{"compound": "CsSCN", "space_group": "Pnma", "experiment": "formation enthalpy = -50 kcal/mol, or -0.542 eV/atom (298 K, thiocyanate)", "method": "RPBE", "remark": "it relaxed far from the starting structure", "energy of formation [eV/atom]": -0.46}
{"compound": "ZnB12O14(OH)10", "space_group": "P21/c", "experiment": "volume = 8.94 Å³/atom (296 K, diffraction)", "method": "revPBE+D3", "volume [Å³/atom]": 9.0}
{"compound": "cubic LuH2", "experiment": "a = 5.033 Å (cubic fluorite-type, powder)", "method": "hybrid DFT (HSE06)", "lattice constant a [Å]": 5.026}
{"compound": "wolframite-type ZnWO4", "experiment": "highest zone-centre phonon = 906 cm⁻¹ (Raman spectroscopy)", "method": "BLYP", "remark": "without LO-TO splitting", "top optical phonon [cm-1]": 844}
{"compound": "cubic NiSe2", "method": "B3LYP", "spin moment of Ni [μB]": 1.43}
{"compound": "CsSnI3", "space_group": "Pnma", "method": "rVV10", "remark": "it relaxed far from the starting structure", "energy of formation [eV/atom]": -0.97}
{"compound": "B33 HfPt", "space_group": "Cmcm", "experiment": "HfPt (Pm-3m): volume = 16.85 Å³/atom (diffraction)", "method": "revTPSS", "volume [Å³/atom]": 18.3}
{"compound": "K2ZnSn2Se6", "space_group": "P4/ncc", "method": "DFT (PBEsol)", "energy of formation [eV/atom]": -0.69}
{"compound": "Y3Al5O12 garnet", "experiment": "volume = 10.80 Å³/atom (293 K, diffraction)", "method": "hybrid DFT (HSE06)", "volume [Å³/atom]": 10.8}
{"compound": "MgAl2O4 spinel", "method": "BLYP", "highest phonon at Γ with LO-TO splitting [cm⁻¹]": 807}
{"compound": "NbSe3", "space_group": "P21/m", "method": "BLYP", "remark": "it relaxed far from the starting structure; from a calculation that gave no moduli", "elastic constant C11 [GPa]": 0.3, "elastic constant C12 [GPa]": 0.8, "elastic constant C13 [GPa]": 2.4, "elastic constant C33 [GPa]": 19.4, "elastic constant C44 [GPa]": 12.3, "elastic constant C66 [GPa]": 1.5}
{"compound": "cubic perovskite RbCoF3", "method": "r2SCAN0", "remark": "in its own antiferromagnetic order", "net moment [μB/atom]": 0.00}